{"formula": "ordered GaAs₀.₈₇₅P₀.₁₂₅", "sg": "#156", "case": "biaxially strained by -2.4% in the (0001) plane", "xc": "DFT (PBEsol)", "calculated lowest direct bandgap [eV]": 0.625}
{"formula": "wurtzite BN", "case": "biaxially strained by +1% in the (112̄0) plane", "expt.": "BN (hexagonal (layered), P63/mmc): smallest direct gap = 6.42 eV (film, 300 K, photocurrent excitation spectroscopy)", "xc": "DFT (PBEsol)", "calculated lowest direct bandgap [eV]": 8.075}
{"formula": "SnRb₂F₆", "sg": "#164", "xc": "HSE03", "calculated lowest direct bandgap [eV]": 7.138}
{"formula": "Al₃P₂As", "sg": "#156", "case": "biaxially strained by +2.4% in the (0001) plane", "xc": "GW (G₀W₀@PBE)", "calculated lowest direct bandgap [eV]": 2.680}
{"formula": "Zn₆S₅Se", "sg": "#115", "xc": "revPBE", "calculated lowest direct bandgap [eV]": 2.098}
{"formula": "SnZrBa₂O₆", "sg": "#123", "case": "biaxially strained by -0.5% in the (001) plane", "expt.": "unstrained BaZr0.5Sn0.5O3 (alloy, Pm-3m): band gap = 4.2 eV (UV-vis diffuse reflectance at room temperature)", "xc": "rSCAN", "calculated lowest direct bandgap [eV]": 3.247}
{"formula": "ZrPbO₃", "sg": "#99", "case": "biaxially strained by -0.75% in the (100) plane", "xc": "DFT (PBE)", "calculated lowest direct bandgap [eV]": 2.656}
{"formula": "cubic TiPbO₃", "sg": "#221", "case": "under an applied pressure of 12 GPa", "xc": "hybrid DFT (HSE06)", "calculated lowest direct bandgap [eV]": 2.645}
{"formula": "LuAgTa4O12", "sg": "P-1", "xc": "HSE06+D3(BJ)-ATM", "calculated lowest direct bandgap [eV]": 4.030}
{"formula": "ZnGeN₂", "sg": "#166", "expt.": "ZnGeN2 (Pna21): band gap = 3.3 eV (approximate value)", "xc": "PBE0@PBE", "calculated lowest direct bandgap [eV]": 2.720}
{"formula": "ordered Sn₀.₁₂₅Si₀.₈₇₅C", "sg": "#6", "case": "under +6.75% shear between [010] and [001]", "xc": "HSE06@PBE", "calculated lowest direct bandgap [eV]": 2.458}
{"formula": "AlGaInAs₃", "sg": "#156", "xc": "hybrid DFT (HSE06)", "calculated lowest direct bandgap [eV]": 1.040}
{"formula": "ordered Al₀.₅In₀.₅N", "sg": "#166", "expt.": "Al0.5In0.5N (alloy, wurtzite, P63mc): optical gap = 2.56 eV (film, sputtered on sapphire, degenerate n-type 10^20-10^21 cm-3, Burstein-Moss shifted)", "xc": "HSE06@PBE", "calculated lowest direct bandgap [eV]": 3.717}
{"formula": "Ga₂CS", "sg": "#156", "xc": "GW (G₀W₀@PBE)", "calculated lowest direct bandgap [eV]": 2.207}
{"formula": "AlBN₂", "sg": "#8", "xc": "DFT (PBEsol)", "calculated lowest direct bandgap [eV]": 3.430}
{"formula": "SnZrHf₂O₈", "sg": "#65", "xc": "HSE06@PBE", "calculated lowest direct bandgap [eV]": 4.519}
{"formula": "NaCuS", "sg": "P4/nmm", "case": "+1% biaxial strain in the (001) plane", "xc": "hybrid DFT (HSE06)", "calculated lowest direct bandgap [eV]": 1.643}
{"formula": "ordered LiTa₀.₅Nb₀.₅O₃", "sg": "#148", "case": "biaxially strained by -1.5% in the (112̄0) plane", "xc": "DFT (PBE)", "calculated lowest direct bandgap [eV]": 2.931}
{"formula": "cristobalite-type BAsO₄", "case": "+3% [110] uniaxial strain, lateral dimensions fixed", "xc": "PBE0@PBE", "calculated lowest direct bandgap [eV]": 7.430}
{"formula": "cotunnite-type BaBr₂", "case": "under an applied pressure of 4 GPa", "xc": "DFT (PBEsol)", "calculated lowest direct bandgap [eV]": 3.819}
{"formula": "Ta₂LaYO₈", "sg": "#5", "xc": "HSE06@PBE", "calculated lowest direct bandgap [eV]": 6.066}
{"formula": "ottemannite Sn₂S₃", "case": "biaxially strained by +1% in the (010) plane", "xc": "HSEsol", "calculated lowest direct bandgap [eV]": 1.236}
{"formula": "SnPbS2", "sg": "P4/nmm", "case": "on the lattice of SnPbSe2", "xc": "PBE0", "calculated lowest direct bandgap [eV]": 1.575}
{"formula": "chalcopyrite MgSiN₂", "expt.": "MgSiN2 (Pna21): smallest direct gap = 6.35 eV (film, optical transmittance)", "xc": "DFT (PBEsol)", "calculated lowest direct bandgap [eV]": 3.568}